DFT results

According to r2SCAN meta-GGA, Zr6CuTe2 (P-62m) has an average volume per atom of 21.5 Å³/atom.
At the r²SCAN+U level, CdNpTiO6 (P-31c) shows a V_zz at the Cd nucleus of 0.68 ×10²¹ V/m², a η of the EFG at Cd of 0.00, a V_zz at the Ti nucleus of 1.83 ×10²¹ V/m², a η of the EFG at Ti of 0.00, a magnitude of C_Q(Ti) of 10.9 MHz and a highest ν_NQR(Ti) of 2.34 MHz.
At the r2SCAN meta-GGA level, β-lanthanum pentaborate shows a Pugh's ductility index (B/G) of 1.72, a longitudinal wave velocity of 6.75 km/s, a shear wave velocity of 3.86 km/s, an average elastic wave velocity v_m of 4.29 km/s, a T_Debye of 594 K and a minimal lattice thermal conductivity (k_min) of 1.7 W/(m K).
At the r²SCAN+rVV10 level, La2SnSe4 (C2/m) shows a theoretical dE_g^dir/d ln V of 3.85 eV and a B of 35.4 GPa.
According to r2SCAN meta-GGA, primitive-mixed CuAu copper zinc tin sulphide has a Pugh's ductility index (B/G) of 2.44, a longitudinal wave velocity of 5.11 km/s, a shear wave velocity of 2.63 km/s, an average elastic wave velocity v_m of 2.94 km/s, a T_Debye of 324 K and a minimal lattice thermal conductivity (k_min) of 0.79 W/(m K). As measured, Cu2ZnSnS4 (I-4) has a Debye temperature of 302 K (single crystal, calorimetric, heat capacity below 7 K).
At the r²SCAN+SOC level, Eu2H3Br (P-3m1) shows a spin magnetization of 1.61 T.
According to HSE06 hybrid DFT, Ce6MnSi2S14 (P3) has a theoretical minimum direct band gap of 2.37 eV.
According to r²SCAN+rVV10, CaSn5Cl12 (C2/m) has a mean Bader effective charge Q_B of Ca of 1.60 e, a mean Bader effective charge Q_B of Sn of 1.35 e and a mean Bader effective charge Q_B of Cl of -0.69 e.
According to r2SCAN meta-GGA, ErAgGe (P-62m) has a solar absorptance at zero transmittance of 51 %, a visible transmittance T_vis at a film thickness of 10 nm of 24 %, a width of the photon-energy range with hyperbolic dispersion of 0.00 eV and an average interband contribution to Im(ε) in the 800–2500 nm range of 18.
At the r2SCAN meta-GGA level, Li2U4W4O25 (C2/c) shows a VB1–VB2 splitting of 0.00 eV.
At the r2SCAN meta-GGA level, MgPtP (Pmc21) shows a PDOS(E_F) of platinum 5d orbitals per eV per atom of Pt of 0.12 and a PDOS(E_F) of phosphorus 3p orbitals per eV per atom of P of 0.22.
According to r2SCAN meta-GGA, LaScAu4Al2 (R-3m) has an imaginary part of the interband dielectric function at 3 eV of 9.2 and an imaginary part of the interband dielectric function at 5 eV of 8.4.